Be2Cd3Se4Te [R3m] / PET-OMat-S (machine-learned potential) / average volume per atom: 25.8 A^3/atom
GaZnV [P63/mmc], at a pressure of 3 GPa / SevenNet-0 (machine-learned potential) (remark: doubtful: it relaxed to a cell whose proportions differ from the given one's by over 8%) / average volume per atom: 13.8 A^3/atom
Bi2Se3 (bismuth(III) selenide) [R-3m] / GFN1-xTB (tight binding) / average volume per atom: 24.5 A^3/atom [experiment: volume = 28.38 Å³/atom (diffraction)]
CCl2F2 (CFC-12) [Fdd2], at a pressure of 2 GPa / SevenNet-l3i5+D3(BJ) (machine-learned potential) (remark: doubtful: it relaxed to a cell whose proportions differ from the given one's by over 8%) / average volume per atom: 17.1 A^3/atom
Sr2TaPt4Si3 [P-4m2] / DFT-HSE06 / average volume per atom: 18.9 A^3/atom
Zr2N2Te [Immm] / DFT-HSE06 / average volume per atom: 19.4 A^3/atom
C4H5N3O2 [P1], -1% [010] uniaxial strain / rVV10 / average volume per atom: 9.2 A^3/atom [experiment: unstrained C4H5N3O2 (P1): volume = 9.69 Å³/atom (105 K, diffraction)]
LiNbO3-type ZnSnO3 [R3c], +1.5% biaxial strain in the (11-20) plane / DFT-PBEsol / average volume per atom: 11.5 A^3/atom
Hg2Cd2MgTe5 [I-4m2], +1% [001] uniaxial strain / PET-MAD-S 1.6 (machine-learned potential) / average volume per atom: 35.1 A^3/atom
Ga5Al3Ca2 [Pm] / PET-OMAD-S (machine-learned potential) / average volume per atom: 19.7 A^3/atom
LuAlSi2 [P-3m1] / DFT-r2SCAN / average volume per atom: 18.7 A^3/atom
Ag2CuAl4 [R3m], -1% biaxial strain in the (0001) plane / EAM (force field) (remark: doubtful: it relaxed to a cell whose proportions differ from the given one's by over 8%) / average volume per atom: 15.9 A^3/atom
beta-As2Te3 [R-3m], +1.6% uniaxial strain along [0001] / rev-vdW-DF2 / average volume per atom: 28.3 A^3/atom [experiment: unstrained As2Te3 (C2/m): volume = 28.35 Å³/atom (300 K, diffraction)]
Zn2Os2LaC [P4/mmm] / OFR2 / average volume per atom: 15.8 A^3/atom
CuAl3W10Ti2 [Fmm2], (001)-plane biaxial strain: +1.5% / EAM (force field) / average volume per atom: 17.0 A^3/atom
GaCo2Fe [Fm-3m], (001)-plane biaxial strain: -1.6% / DFT-r2SCAN / average volume per atom: 11.2 A^3/atom [experiment: unstrained GaCo2Fe (Fm-3m): volume = 11.80 Å³/atom (diffraction)]